DFT results

orthorhombic Pb2Si5C (space group Cmm2)
functional: PET-OMat-S (machine-learned potential)
V/N: 22.0 A^3/atom

tetragonal SrCa3S4 (space group P4/mmm), -0.75% uniaxial strain along [110]
functional: DFT-r2SCAN
strain energy: 0.536 meV/atom
uniaxial stress (+ tensile, − compressive): -0.964 GPa

orthorhombic Ta2O5 (tantalum pentoxide) (space group Pmmn), -1.5% uniaxial strain along [010]
functional: DFT-r2SCAN
V/N: 13.7 A^3/atom
experiment: unstrained Ta2O5 (Pmmm): volume = 12.73 Å³/atom (diffraction)

Cu2Bi2O2SSe (space group P4mm), -1.2% uniaxial strain along [001]
functional: r2SCAN+D3(BJ)
remark: without LO-TO splitting
highest phonon wavenumber at q = 0 (without LO–TO splitting): 436 cm⁻¹

orthorhombic CsNO2 (cesium nitrite) (space group Amm2)
functional: vdW-DF3-opt2
computed energy band gap: 2.26 eV

SnCdZn6Se8 (space group P-42m)
functional: DFT-r2SCAN
V/N: 25.2 A^3/atom

perovskite-type SmRh3B
functional: PBEsol+U
V/N: 14.7 A^3/atom
experiment: volume = 14.76 Å³/atom (diffraction)

Ge6SiC (space group R3m)
functional: DFT-r2SCAN
remark: without LO-TO splitting
highest phonon wavenumber at q = 0 (without LO–TO splitting): 740 cm⁻¹

rhombohedral GeSiC2 (space group R3m), at 15 GPa
functional: PBEsol on HSE06 bands+SOC
remark: doubtful
isotropic average of the electron mobility at T = 300 K: 1036 cm2/V·s
μ_e in the basal plane at 300 K: 922.3 cm2/V·s
mobility of electrons parallel to the c axis at T = 300 K: 1263 cm2/V·s
hole mobility at 300 K averaged over x, y and z: 347.3 cm2/V·s
μ_h,ab (300 K): 494.0 cm2/V·s
c-axis hole mobility at 300 K: 53.87 cm2/V·s

orthorhombic Rb2TaNbO6 (space group Imm2)
functional: DFT-HSE06
computed energy band gap: 3.70 eV

monoclinic Hg2Al3GaSe4 (space group Cm)
functional: DD-RSH-CAM
remark: doubtful: the cells may differ in a second way, such as a distortion that only some of them made, so their differences needn't come from the stated change
computed energy band gap: 1.79 eV

Mn3AsTe4 (space group I-42m)
functional: DFT-PBEsol
remark: not the ground state
formation energy per atom: 0.24 eV atom⁻¹

monoclinic CdHg2TeSSe (space group P21)
functional: DFT-r2SCAN
highest Γ-point phonon frequency of the simulation cell: 261.9 cm⁻¹
CdHg2S2Se–CdHg2Te2Se mixing energy (Cmc21 endmembers as reference): 6.276 meV/atom

zinc blende SiGe, +2.25% uniaxial strain along [110], other dimensions held
functional: SevenNet-l3i5 (machine-learned potential)
lowest ω_opt(Γ) (< 0 if imaginary): 324.2 cm⁻¹

rhombohedral K4ZnSb2 (space group R-3m)
functional: vdW-DF2
remark: without LO-TO splitting
highest phonon wavenumber at q = 0 (without LO–TO splitting): 244 cm⁻¹

TiHfW2N4 (space group Pmm2)
functional: DFT-HSE06
computed energy band gap: 0.00 eV